Simulation summary

When the (11-20) ordered PbS0.8Te0.2 surface (space group R-3m, no. 166) (6.5 Å thick layer) is calculated with PBE, the calculated band gap is 0.00 eV. Measurements on CuCrS2 (R3m) find an ordered moment of 2.37 μB (for Cr, by neutron diffraction). Measurements on CuCrS2 (R3m) find a band gap of 0.83 eV (nanostructure, UV-vis-NIR absorption). We ran HSE06 on CuCrS2 (space group R3m, no. 160) and found that its calculated widest gap near the Fermi level is 1.451 eV, its calculated gap between filled and empty levels is 1.451 eV and its largest spin moment on one atom is 3.119 μB. We ran PBE on the (100) FeB-type TiSi surface (9.7 Å thick layer) (remark: doubtful: it includes the strain energy of another functional's geometry) and found that its surface energy is 2.38 J/m². When neutral antisite silicon on the titanium sublattice in TiSiO4 (space group F-43m, no. 216) (supercell size: 24 atoms, reference: pure elements) is calculated with r2SCAN (remark: doubtful: it includes the strain energy of another functional's geometry), the formation energy is 1.22 eV. When boron replacing silicon (site 3 of 5) in ordered Ge0.375Si0.625 (space group P3m1, no. 156) (site fraction 1/20) is calculated with LDA, the substitution energy is 0.79 eV. When a neutral vacancy on the carbon sublattice in Nb4CN3 (space group P-3m1, no. 164) (calculated in a cell of 32 atoms) is calculated with PBEsol, the density of states within about 0.4 eV of the Fermi level is 0.327 states/eV per atom. We ran PBEsol on the (110) CaF2-type PtAl2 surface (16.8 Å thick layer) and found that its density of states within about 0.2 eV of the Fermi level is 0.457 states/eV per atom. When the (010) surface of ZrTi3N4 (space group C2/m) (7.6 Å film) is calculated with PBEsol, the work function is 2.94 eV. When HfSeS (space group P-3m1, no. 164) is calculated with r2SCAN+D3(BJ), the lattice constant a is 3.694 Å and the lattice constant c is 24.16 Å. We ran PBEsol on ZnSiO3 (space group C2/m, no. 12) and found that its mean distance from Zn to its 6 nearest neighbours is 2.171 Å. We ran PET-OMAD-S (machine-learned potential) on ordered Mg0.5Hg0.5S (space group R3m, no. 160) and found that its volume is 23.9 Å³ per atom. When ordered Si0.5Sn0.125Ge0.375 (space group P-43m, no. 215) is calculated with r2SCAN, the transverse speed of sound in a polycrystal is 3.704 km/s and the elastic Debye temperature is 430.3 K. When the (11-20) surface of SnSi2Ge3 (space group P3m1) (8.1 Å film, hydrogen-capped) is calculated with PBE, the ionization potential is 4.54 eV. When a neutral S vacancy (site 1 of 6) in SnPS3 (space group Pc) (40-atom cell, from the pure elements) is calculated with MACE-MPA-0 (machine-learned potential), the formation energy is 0.96 eV. We ran PBEsol on the (010) ordered PtS0.5Se1.5 surface (space group Cm, no. 8) (7.4 Å thick layer) and found that its surface energy is 1.19 J/m². We ran PBE on the (010) NbMo2 surface (space group Fmmm, no. 69) (11.3 Å thick layer) and found that its density of states within about 0.2 eV of the Fermi level is 0.729 states/eV per atom. We ran PBEsol on a slab cut parallel to the (0001) plane of Li (approx. thickness 10 Å, Au instead of the outermost Li) and found that its mean distance to the nearest neighbour is 2.584 Å, its height between the outermost atoms is 6.445 Å and its distance from a replaced site to the nearest atom of the rest of the film is 2.584 Å. When a neutral Ru-on-Ge antisite in Ru4GeSi3 (space group R3) (32-atom cell) is calculated with PBE, the mean outward shift of the defect site's first shell of neighbours is -0.033 Å and the largest shift of a host atom is 0.238 Å. When Bi substituting for Si (site 1 of 3) in SnGe2Si3N8 (space group Pm) (1 in 6) is calculated with PBE (remark: doubtful), the calculated widest gap near the Fermi level is 0.493 eV. We ran HSE06@PBE on the (100) Cd3SeS2 surface (space group Imm2, no. 44) (8.4 Å thick layer) and found that its ionization potential is 6.51 eV. When the (001) surface of NaTmO2 (space group I41/amd) (5.1 Å film) is calculated with PBE, the mean distance to the nearest neighbour is 2.235 Å, the distance between the film's outermost nuclei is 3.051 Å and the shortest distance between two atoms is 2.170 Å. When BiAlO3 (space group I4/mcm) is calculated with PBE, the volume is 11.0 Å³ per atom. When the (11-20) Ga4P2AsSb surface (space group R3m, no. 160) (10.2 Å thick layer) is calculated with HSEsol, the calculated smallest direct gap is 1.440 eV. When antimony replacing germanium in ordered Ge1.5Si1.5N4 (space group P31c, no. 159) (site fraction 1/6) is calculated with PBEsol, the net spin moment of the cell is 0.983 μB and the largest spin moment on one atom is 0.188 μB.